Simulation summary

Q: What does PBEsol give for NaAu₅Zn (space group I4̄m2)?
A: The power reflection coefficient at 589 nm is 69.33 %, the refractive index at 589 nm is 2.243, the imaginary part of the refractive index at 589 nm is 4.328, the refractive index at 193 nm is 0.929 and the imaginary part of the refractive index at 193 nm is 1.424.

Task: estimate the PBEsol result for ordered Sn₀.₅Ge₀.₅Se (space group Imma).
Answer: theoretical Eg 0.0 eV

Q: What does PET-OMat-S (machine-learned potential) give for CuNi₂InSb (space group P3m1)?
A: The cell volume per atom is 16 A^3/atom.

Q: What does HSE06 give for Ga₇Sb₃As₄ (space group R3m)?
A: The theoretical Eg is 0.2 eV.

Q: What does PBEsol give for PbCuPt₂O₆ (space group Cmmm)?
A: The spin polarization around the Fermi energy is -29.50 % and the maximum spin magnetic moment on a single atom is 0.246 Bohr magnetons.

Task: estimate the HSE06 result for Mg₅SSeTe₃ (space group R3m) (-1.2% axial strain in the [11̄00] direction).
Answer: cell volume per atom 30 A^3/atom

Q: What does r2SCAN give for La₂NiGaO₆ (space group C2/m) (ferromagnetic)?
A: The cell volume per atom is 12 A^3/atom.

Task: estimate the r2SCAN result for B₅N₃As₂ (space group Cm) (-2% (001) biaxial strain).
Answer: cell volume per atom 8 A^3/atom

Q: What does TM give for TiCo5Pt4 (space group P4/mmm)?
A: The power reflection coefficient at 589 nm is 62.40 %, the refractive index at 589 nm is 2.838, the imaginary part of the refractive index at 589 nm is 3.933, the refractive index at 193 nm is 1.289 and the imaginary part of the refractive index at 193 nm is 1.907.

Task: estimate the HSE06 result for CuAg₃Si₂Se₆ (space group P1) (at p = 2 GPa).
Answer: theoretical Eg 1.0 eV

Q: What does PBEsol give for Pd₃InSn₂ (space group P6/mmm)?
A: The compression modulus is 120 GPa.

Q: What does PBEsol give for ordered Hg₀.₂₅Zn₀.₇₅S (space group Amm2) (Ima2 ordering)?
A: The total-energy difference E − E(ordered P4̄3m) is 8.189 meV atom⁻¹.

Q: What does SevenNet-0 (machine-learned potential) give for PbHg₂SeTe₂ (space group P3m1)?
A: The compression modulus is 30 GPa.

Task: estimate the MACE-MPA-0 (machine-learned potential) result for FeRh₄Zn₂Sn (space group P4/mmm).
Answer: Hill-averaged shear modulus GH 64.81 GPa, modulus of elasticity (Hill average) 173.5 GPa, c11 283.9 GPa, c12 94.10 GPa, c13 158.3 GPa and c33 220.9 GPa

Q: What does PBEsol give for WMo₂CrC₄ (space group Imm2) (Imm2 ordered phase, 67% dissimilar pairs)?
A: The cell volume per atom is 10 A^3/atom.

Task: estimate the MACE-MPA-0 (machine-learned potential) result for IrAgCu₂Co₄ (space group P3m1).
Answer: formation enthalpy 0.3 eV per atom

Task: estimate the GFN1-xTB (tight binding) result for Ga₄As₃Bi (space group Amm2) (Pm ordering).
Answer: cell volume per atom 27 A^3/atom

Q: What does PBEsol give for TiTa₄Fe₅ (space group P4/mmm) (+1.2% (001) biaxial strain) (remark: doubtful)?
A: The D(E) averaged from about 0.2 eV below to about 0.2 eV above EF is 0.770 states/eV per atom, the spin polarization around the Fermi energy is 70.07 % and the energy difference ΔE with respect to the unstrained lattice is 4.054 meV atom⁻¹.

Q: What does HSE06+BSE give for CHN (space group I4mm) (at p = 2 GPa)?
A: The binding energy of the lowest Q = 0 exciton is 3.459 eV, the energy of the first bright exciton is 5.716 eV, the optical absorption threshold at 10 per micron is 5.544 eV, the power reflection coefficient at 589 nm is 6.489 % and the refractive index at 589 nm is 1.684.

Task: estimate the HSE06 result for Mg2Pb5S5Se2 (space group R3m).
Answer: conduction-band effective mass 0.31 m0

Task: estimate the PBEsol+DMFT result for Ru₄Cu₅Al₃ (space group P3m1).
Answer: maximum dynamically screened moment of a d shell in the paramagnetic state 0.296 Bohr magnetons, highest instantaneous on-site magnetic moment of the d electrons 1.606 Bohr magnetons and ratio of the quasiparticle effective mass to the band mass 1.198

Task: estimate the r2SCAN result for Ni5PdIn2 (space group I4/mmm).
Answer: compression modulus 169 GPa

Q: What does BLYP give for KCaPO4 (space group P21/c)?
A: The cell volume per atom is 18 A^3/atom.

Q: What does PET-MAD-S 1.6+D3(BJ) (machine-learned potential) give for CO2 (space group Pbcn) (remark: without LO-TO splitting)?
A: The highest optical phonon frequency at Γ is 2316 1/cm.
When CO2 (alpha-CO2 (cubic), Pa-3) is measured, the highest zone-centre phonon is 2344 cm⁻¹ (film, 65 K, infrared transmission spectroscopy).

Q: What does PET-MAD-S 1.6 (machine-learned potential) give for In₅GaAlSb₇ (space group R3m)?
A: The minimum optical phonon frequency ω_min at the Γ point (imaginary modes negative) is 30.35 1/cm.

Task: estimate the optB86b-vdW result for C₂H₆N₁₀S₂ (space group P1̄).
Answer: orientationally averaged effective hole mass (harmonic average) 1.585 m0

Task: estimate the MACE-MPA-0 (machine-learned potential) result for ZrCo₅ (space group P6/mmm).
Answer: elastic-constant Debye temperature TD 432.2 K

Task: estimate the HSE06+D3 result for LuHI₂ (space group P6₃/mmc) (-0.8% axial strain in the [112̄0] direction).
Answer: theoretical direct gap Eg,dir 4.070 eV and energy difference ΔE with respect to the unstrained lattice 0.449 meV atom⁻¹

Task: estimate the PET-OMAD-S (machine-learned potential) result for Ca₄PS₂Cl (space group I4/mmm) (remark: without LO-TO splitting).
Answer: highest optical phonon frequency at Γ 307 1/cm

Task: estimate the HSE12s result for CsRb₃Cd₄O₂Se₄ (space group P1).
Answer: theoretical direct gap Eg,dir 2.520 eV

Task: estimate the PBEsol result for Ti₄RhCo₃ (space group P4/mmm).
Answer: cell volume per atom 13 A^3/atom

Q: What does PBEsol give for GaInP2 (space group P3m1) (remark: doubtful)?
A: The ε(0) is 13.